Simulation summary

According to PBEsol, TiWGe₂Si₂ (C2) has an electronic DOS in a window of about ±0.4 eV centered on the Fermi energy of 0.397 states/eV per atom.

At the PBEsol level, NiCo₂S₄ (I4₁/amd) shows an electronic DOS in a window of about ±0.4 eV centered on the Fermi energy of 0.522 states/eV per atom.

At the PBE level, the In (0001) surface (R3̄m) (thickness t = 22.7 Å) shows an E_surf of 0.29 J m⁻². In the lab, In (I4/mmm) shows a mean surface energy of 0.63 J/m² (generally measured just below the melting point).

At the PBEsol level, the MgZn₃O₄ (010) surface (Cm) (thickness t = 8.1 Å) shows a calculated energy band gap of 1.68 eV. When Mg0.25Zn0.75O (alloy, wurtzite, P63mc) is measured, the band gap is 3.8 eV (film, 300 K, optical absorption).